{"formula": "Y₃TlO₆", "sg": "R-3", "xc": "HSE06 hybrid DFT", "calculated E_g [eV]": 3.77}
{"formula": "Lu3BiSe2", "sg": "P-3m1", "xc": "r2SCAN+rVV10", "shear modulus μ [GPa]": 37, "Young's modulus [GPa]": 96}
{"formula": "InScS₃", "sg": "C2/m", "xc": "r2SCAN meta-GGA", "shear modulus μ [GPa]": 31, "Young's modulus [GPa]": 76}
{"formula": "chalcopyrite copper aluminium ditelluride(110) slab", "case": "atoms: as cut, against: CdTe", "xc": "band alignment (HSE06, as a correction to r2SCAN+rVV10)", "E_CBM − E_CBM(CdTe) at the HSE06 level [eV]": 1.30, "hole barrier height Φ_h from CdTe (HSE06) [eV]": -0.62, "barrier height min(Φ_e, Φ_h) from CdTe at the HSE06 level [eV]": -0.62}
{"formula": "ordered CuIn₀.₈₇₅Ga₀.₁₂₅SeS", "sg": "C2", "xc": "r2SCANh", "average volume per atom [Å3/atom]": 22.4}
{"formula": "Ga₁₅In₁₆AgSb₃₂", "sg": "I-4m2", "xc": "r2SCAN+rVV10", "mass per unit volume [g cm⁻³]": 5.67, "signed distance to the hull of all other phases (positive above) [meV atom⁻¹]": 34, "cohesion energy [eV atom⁻¹]": 2.98, "N(E_F) [per eV per atom]": 0.21}
{"formula": "W₈MgBa₇O₃₂", "sg": "P1", "case": "spin-unpolarized", "xc": "B3LYP", "calculated minimum direct energy gap [eV]": 6.34, "mass per unit volume [g cm⁻³]": 6.00}
{"formula": "CuSc₂Si₃(111) slab", "sg": "Fmmm", "xc": "r2SCAN meta-GGA", "surface energy per unit area [J/m^2]": 1.17}
{"formula": "Ti₁₁B₂₄As", "sg": "R-3m", "case": "compare: mixture", "xc": "RPBE", "V_0 (RPBE) [Å3/atom]": 8.87, "ΔE_f (RPBE) [eV atom⁻¹]": -0.835}
{"formula": "Cr2SnTeO8", "sg": "Cmmm", "case": "neutral O vacancy", "xc": "r2SCAN+U", "change in net magnetic moment per vacancy [μB]": 0.00}
{"formula": "AuAgTe", "sg": "C2/m", "xc": "r2SCAN+rVV10", "shear modulus μ [GPa]": 15, "Young's modulus [GPa]": 40}
{"formula": "ScCl", "sg": "R-3m", "xc": "rev-vdW-DF2", "barrier height for layer gliding [meV/Å^2]": 0.90, "interlayer slip barrier (harder-to-shear interface if there are two) [meV/Å^2]": 0.90}
{"formula": "DyIrAl", "sg": "Pnma", "case": "(101) surface, slab: large", "xc": "RPBE", "E_ads of CO (RPBE) [eV]": -1.75}
{"formula": "Mg₁₂Ba", "sg": "I4/mmm", "xc": "DFT (PBEsol)", "average volume per atom [Å3/atom]": 25.1}
{"formula": "Al₂BaGe₂", "sg": "I4/mmm", "xc": "r2SCAN meta-GGA", "E_f [eV atom⁻¹]": -0.49}
{"formula": "TiHf₂N", "sg": "Immm", "xc": "r2SCAN meta-GGA", "average volume per atom [Å3/atom]": 16.2}
{"formula": "HfAg₂TeO₆", "sg": "R3", "xc": "HSE06 hybrid DFT", "calculated E_g [eV]": 2.35}
{"formula": "Cu₁₆SbP₁₅N₃₂", "sg": "I-4", "xc": "r2SCANh", "E_f [eV atom⁻¹]": -0.25}
{"formula": "Zr₃GeO₈(001) slab", "sg": "I-42m", "xc": "r2SCAN meta-GGA", "remark": "on the second side of (001), O next to Zr, H to O", "dissociation barrier of adsorbed H₂O with the functional used in this calculation [eV]": 0.29, "saddle-point energy for dissociating H₂O with the trial's exchange-correlation functional [eV]": -0.89, "energy of H₂O fragments coadsorbed on neighboring sites, in the trial's functional [eV]": -1.10}
{"formula": "PtGeS", "sg": "Pca2₁", "xc": "derived from a search for surface states (r2SCAN)", "surface band gap as a percentage of the bulk gap at the semi-local level [%]": 65}
{"formula": "trirutile magnesium antimonate", "experiment": "optical gap 4.05 eV (the middle of three measurements from 3.86 to 4.3 eV, at an unstated temperature)", "xc": "HSE06 hybrid DFT", "calculated minimum direct energy gap [eV]": 3.17}
{"formula": "AgCu₈(001) slab", "sg": "I4/mmm", "xc": "r2SCAN meta-GGA", "ΔE_ads of undissociated H₂O at the r²SCAN level [eV]": -0.35}
{"formula": "ordered ZnTe₀.₁₂₅Se₀.₈₇₅", "sg": "F-43m", "xc": "r2SCAN+rVV10", "compression modulus [GPa]": 65}
{"formula": "spinel cadmium indium selenide", "sg": "Fd-3m", "xc": "r2SCAN meta-GGA", "formation energy E_f of the most favorable swap defect between two different elements [eV]": 0.39}
{"formula": "Co₉Si₄B₂", "sg": "I-42m", "xc": "r2SCAN meta-GGA", "shear modulus μ [GPa]": 121, "Young's modulus [GPa]": 310}
{"formula": "Ni₃W", "sg": "Pmmn", "xc": "DFT (PBEsol)", "compression modulus [GPa]": 276}
{"formula": "Zr3SiN", "sg": "Cmcm", "case": "(011) surface", "xc": "r2SCAN meta-GGA", "WF [eV]": 3.56}
{"formula": "Ca23PdZr4O32", "sg": "Cmmm", "xc": "r2SCAN0", "calculated E_g [eV]": 4.30}
{"formula": "HgY₄Se₂", "sg": "Cmcm", "case": "neutral selenium vacancy, μ_Se at the Se-rich limit", "xc": "r2SCAN+rVV10", "E_form [eV]": 4.58}
{"formula": "GaGeSb(01-11) slab", "sg": "P-3m1", "xc": "r2SCAN meta-GGA", "ΔE_ads of undissociated CO₂ at the r²SCAN level [eV]": -0.25}
{"formula": "zirconium diphosphide", "sg": "Pnma", "xc": "r2SCAN meta-GGA", "E_f [eV atom⁻¹]": -1.08}
{"formula": "orthorhombic dicalcium germanide", "xc": "HSE06 hybrid DFT", "calculated minimum direct energy gap [eV]": 0.74, "calculated fundamental gap including spin–orbit effects [eV]": 0.73}